Calculated properties

According to SCAN, In2PSb (P3m1) (under biaxial strain of +1% in the (0001) plane) has a density of states within about 0.2 eV of the Fermi level of 0.035 states/eV per atom.
At the AM05 level, AuBNI (P3m1) shows a density of states within about 0.2 eV of the Fermi level of 0.240 states/eV per atom and a mean Fermi velocity of 2.286 10⁵ m/s.
According to PBEsol, ZrWSe2Te2 (P2/m) has a density of states within about 0.2 eV of the Fermi level of 0.557 states/eV per atom.
At the PBEsol level, antiperovskite Co3SnC (Pm-3m) (+1.2% biaxial strain in the (001) plane) shows a density of states within about 0.2 eV of the Fermi level of 0.803 states/eV per atom, a spin polarisation near the Fermi level of -18.92 % and a largest spin moment on one atom of 0.604 μB.
According to PBE, a sheet of TiSSe has a density of states within about 0.2 eV of the Fermi level of 0.260 states/eV per atom.
According to r2SCAN, beta-ZrSi (Cmcm) has a density of states within about 0.2 eV of the Fermi level of 0.261 states/eV per atom.
According to vdW-DF, Hf2CSi (Pmmn) has a density of states within about 0.2 eV of the Fermi level of 0.262 states/eV per atom.
According to PBEsol, BaCaCr2O6 (P4/mmm) (ISPIN = 1) has a density of states within about 0.2 eV of the Fermi level of 0.584 states/eV per atom and an energy relative to the ferromagnetic start of 76.91 meV per Cr atom.
According to PBE, ZrHfCN (Cm) ((010) in-plane biaxial strain of +3%, no out-of-plane cell relaxation) has a density of states within about 0.2 eV of the Fermi level of 0.263 states/eV per atom, an energy relative to the unstrained cell of 38.61 meV/atom and a mean in-plane stress, positive in tension of 15.74 GPa.
According to PBE, delta′-NbN (P6_3/mmc) has a density of states within about 0.2 eV of the Fermi level of 0.197 states/eV per atom and a mean Fermi velocity of 4.755 10⁵ m/s.
According to PBEsol, GdN (Fm-3m) (under biaxial strain of -1.5% in the (001) plane) has a density of states within about 0.2 eV of the Fermi level of 0.067 states/eV per atom, a spin polarisation near the Fermi level of 61.73 %, a largest spin moment on one atom of 6.809 μB, an energy relative to the unstrained cell of 8.166 meV/atom and a mean in-plane stress, positive in tension of -5.902 GPa. Experiment gives GdN (Fm-3m) an ordered moment of 7 μB (film, 79.4 nm, for Gd, SQUID saturation magnetisation).
According to optB88-vdW, CuBSe2 (Cm) (at p = 5 GPa) has a density of states within about 0.2 eV of the Fermi level of 0.374 states/eV per atom and a mean Fermi velocity of 4.029 10⁵ m/s.